Calculated properties

compound & symmetry & system & method & remark & computed minimum direct band gap [eV] & observed \\
\hline
Al4P2AsSb & Pmm2 & +1.5% uniaxial strain along [100] & GW (G₀W₀@PBE) & - & 1.467 & - \\
SrAl2SnO6 & P-3m1 & - & HSE06@PBE & - & 2.628 & - \\
Y$_2$ScInN$_4$ & P2/m, monoclinic & - & AM05 & - & 0.710 & - \\
KF & Fm-3m & - & HSE06@PBE & - & 8.063 & band gap 10.7 eV (rocksalt) \\
tetragonal PbTiO3 & P4mm & -0.75% uniaxial strain along [001] & DFT-PBEsol & - & 2.812 & - \\
layered perovskite Na$_2$La$_2$Ti$_3$O$_{10}$ & - & 8 GPa & DFT-r2SCAN & - & 2.618 & Na2La2Ti3O10 (I4/mmm) at ambient pressure: band gap 3.5 eV (powder) \\
indium(I) bromide & Cmcm, orthorhombic & 3 GPa & HSE06@PBE & - & 1.403 & InBr (Cmcm) at ambient pressure: smallest direct gap 2.33 eV (2 K, polarised reflection) \\
24R-silicon carbide & - & - & DFT (LDA) & - & 2.848 & SiC (3C, F-43m): smallest direct gap 6.0 eV (298 K) \\
cubic CsPbBr3 & Pm-3m & - & revTPSS & - & 1.833 & - \\
TlBr & - & sheet, +3.2% biaxial strain in its plane & DFT-PBE & - & 3.136 & - \\
ZnPb$_2$O$_3$ & - & 2D form, constrained to the ZnSn$_2$O$_3$ lattice & DFT-PBE & - & 1.815 & - \\
layered lithium cobalt oxide & - & - & DFT-HSE06 & - & 4.080 & - \\
tin disulfide & I$\bar{4}$2d, tetragonal & -1.5% (100) biaxial strain & HSE06@PBE & - & 2.579 & unstrained SnS2 (P-3m1): smallest direct gap 2.88 eV (optical measurement) \\
aluminum hydride & R$\bar{3}$c, rhombohedral & +1% uniaxial deformation along [0001] & GW (G₀W₀@PBE) & - & 4.289 & unstrained AlH3 (R-3c): optical gap 3.72 eV (powder, UV-vis diffuse reflectance absorption edge) \\
ZrO2 & P42/nmc & - & DFT (LDA) & - & 4.024 & ZrO2 (tetragonal, P42/nmc): smallest direct gap 5.87 eV (film, nanostructure, 5 nm layers in Al2O3 nanolaminate, Al2O3 absorption subtracted, optical transmission and reflection) \\
ordered Hf$_{0.5}$Ti$_{0.5}$O$_2$ & I4$_1$/amd, tetragonal & - & DFT (LDA) & - & 1.327 & - \\
GaAl3O6 & R3 & +1.2% biaxial strain in the (0001) plane & DFT-PBEsol & - & 4.225 & GaAl3O6 (alloy, R-3c): band gap 7.88 eV (film, XPS energy-loss onset) \\
SnZr2GeO8 & Pmm2 & - & SCAN & - & 1.372 & - \\
Al$_2$TaNbN$_4$O$_2$ & P1, triclinic & -1.6% uniaxial deformation along [100] & DFT-PBEsol & - & 2.886 & - \\
ordered Sn$_{0.5}$Si$_{0.5}$O$_2$ & Fmmm, orthorhombic & - & HSE06@PBE & - & 4.274 & - \\
SnSSe & C2/m, monoclinic & -1% uniaxial deformation along [010] & DFT-r2SCAN & - & 1.344 & - \\
InGaAlAs$_3$ & P3m1, trigonal & - & PW91 & doubtful: the gap is so narrow that the bands may be crossed or inverted & 0.130 & - \\
Ge$_4$SSe$_2$Te & Pm, monoclinic & -2% (001) biaxial strain & PBE0@PBE & - & 1.650 & - \\
ordered Sn$_{0.125}$Si$_{0.875}$C & P3m1, trigonal & - & HSE06@PBE & - & 3.283 & - \\